Computed values

We ran LAK on Bi2O6Zn (space group P42/mnm, no. 136) and found that its atomic volume is 13.2 Å³/atom.
When Pb2InNbO6 (space group Amm2) (+2% biaxial strain in the (100) plane) is calculated with PBE, the theoretical VBM–CBM gap is 2.54 eV.
We ran PBE on ordered Mg0.5Zn0.5Se0.75Te0.25 (space group P3m1, no. 156) and found that its wavenumber of the lowest-lying optical phonon at the Brillouin zone centre (negative if imaginary) is 34.25 cm-1.
We ran PBE on RhAuPb4 (space group I422) (-0.8% uniaxial strain along [110]) and found that its electronic density of states near the Fermi level (within about 0.2 eV) is 0.510 states/eV per atom, its energy relative to the unstrained structure is 0.266 meV atom⁻¹ and its uniaxial stress σ (positive in tension) is -0.519 GPa.
When AlAs3B2 (space group Imm2, no. 44) is calculated with HSE06@PBE, the theoretical minimum vertical band gap is 1.480 eV.
When CuNaSe (space group P4/nmm, no. 129) (-2.4% uniaxial strain along [110]) is calculated with PBEsol, the atomic volume is 18.2 Å³/atom. Experimentally, unstrained CuNaSe (P4/nmm) has a volume of 19.11 Å³/atom (diffraction).
We ran LDA on Cu2GaO4Sc (space group P-3m1, no. 164) (on the lattice of ScCu2InO4) and found that its wavenumber of the lowest-lying optical phonon at the Brillouin zone centre (negative if imaginary) is 59.68 cm-1.
When ordered Ti0.5Zr0.5N (space group P-6m2, no. 187) is calculated with PBEsol, the wavenumber of the lowest-lying optical phonon at the Brillouin zone centre (negative if imaginary) is 214.9 cm-1.
When LaO3Y (space group P3m1, no. 156) (+2.4% biaxial strain in the (0001) plane, other dimensions held) is calculated with PBE, the average nearest-neighbor distance is 2.350 Å, the d_min(Y–first shell) is 2.214 Å and the distance from yttrium to the furthest atom in its first coordination sphere is 2.289 Å.
We ran PBE on Co3Si5Tb2 (space group C2/c, no. 15) and found that its formation energy per atom is -0.77 eV/atom.
When C54 TiSi2 (space group Fddd) (-2.4% uniaxial strain along [100]) is calculated with LDA, the atomic volume is 13.3 Å³/atom. Experimentally, unstrained TiSi2 (Fddd) has a volume of 14.14 Å³/atom (diffraction).
When AlGaInN3 (space group Cm, no. 8) (-2.4% biaxial strain in the (010) plane) is calculated with PBE, the distance from aluminum to the furthest atom in its first coordination sphere is 1.957 Å and the strain perpendicular to the (010) plane is 1.834 %.
We ran HSE06 on Ba3O9Ti2Zr (space group Pmm2, no. 25) and found that its theoretical minimum vertical band gap is 4.011 eV.
When FeMnPdPt (space group Cmmm, no. 65) is calculated with MACE-MPA-0 (machine-learned potential), the formation energy per atom is -0.14 eV/atom.
When ordered W0.5Mo0.5S0.75Se1.25 (space group Cm, no. 8) (+2% biaxial strain in the (100) plane, other dimensions held) is calculated with r2SCAN+D3(BJ), the electron effective mass is 0.54 m₀.
When Ag3In3Mg2 (space group P-6m2, no. 187) (-1.2% biaxial strain in the (0001) plane) is calculated with PBE, the atomic volume is 20.6 Å³/atom.
We ran r2SCAN on C5HfTa4 (space group Immm, no. 71) (+0.5% uniaxial strain along [001]) and found that its distance from carbon to the furthest atom in its first coordination sphere is 2.279 Å and its avg. transverse strain ε_T is -0.116 %.
When ordered BaZr0.5Ti0.5O3 (space group P4/mmm, no. 123) (+1.5% uniaxial strain along [110]) is calculated with PET-OMat-S+D3(BJ) (machine-learned potential), the atomic volume is 14.0 Å³/atom.
We ran rev-vdW-DF2 on B3GaN3P (space group Pmm2, no. 25) (at 8 GPa) and found that its atomic volume is 10.1 Å³/atom.
When GeSi11 (space group Pmm2) (+3% uniaxial strain along [010], other dimensions held) is calculated with MACE-MPA-0 (machine-learned potential) (remark: without LO-TO splitting), the highest Γ-point phonon frequency is 407 cm-1.
We ran PBEsol on tetragonal WO3 (space group P4/ncc) (+1.5% uniaxial strain along [110]) (remark: doubtful) and found that its hole effective mass m_h* harmonically averaged over directions is 2.071 m₀.
We ran LDA on C3HfTaW (space group Imm2, no. 44) (on the lattice of TaNbWC3) and found that its theoretical VBM–CBM gap is 0.00 eV.
When RbCuH2O2 (space group C2) is calculated with r2SCAN (remark: doubtful), the hole effective mass m_h* harmonically averaged over directions is 6.233 m₀.
When ZnGaAlSe4 (space group I-4) is calculated with PBEsol, the θ_D^el is 266.8 K.
When HgS4Sc2 (space group I-4, no. 82) (at 2 GPa) is calculated with SevenNet-0 (machine-learned potential), the atomic volume is 25.9 Å³/atom.
When ordered GeSe0.75Te0.25 (space group Pm, no. 6) is calculated with GW (G₀W₀@PBE), the theoretical VBM–CBM gap is 0.87 eV.
We ran r2SCAN+D3(BJ) on AlB3N4 (space group Imm2, no. 44) and found that its a is 2.633 Å, its cell parameter along the b axis is 12.81 Å, its c lattice constant is 4.692 Å, its density is 2.423 g/cc, its average nearest-neighbor distance is 1.496 Å and its d_min(Al–first shell) is 1.653 Å.
We ran PBEsol on double perovskite O6Sr2WZn (space group P21/c, no. 14) (+0.75% uniaxial strain along [010]) and found that its distance from tungsten to the furthest atom in its first coordination sphere is 1.929 Å and its avg. transverse strain ε_T is -0.224 %.
We ran PBE on PbCdS2 (space group P3m1) (at 0.5 GPa) and found that its atomic volume is 30.3 Å³/atom.
When Nb5P6 (space group P63/mcm) is calculated with PBEsol, the electronic density of states near the Fermi level (within about 0.4 eV) is 0.451 states/eV per atom.
When MnP-type AsFe (space group Pnma, no. 62) (+3% biaxial strain in the (001) plane) is calculated with PBEsol (remark: doubtful), the electronic density of states near the Fermi level (within about 0.2 eV) is 0.399 states/eV per atom and the energy relative to the unstrained structure is 20.24 meV atom⁻¹.
When a sheet of W2MoS5Se is calculated with LDA, the theoretical minimum vertical band gap is 1.692 eV.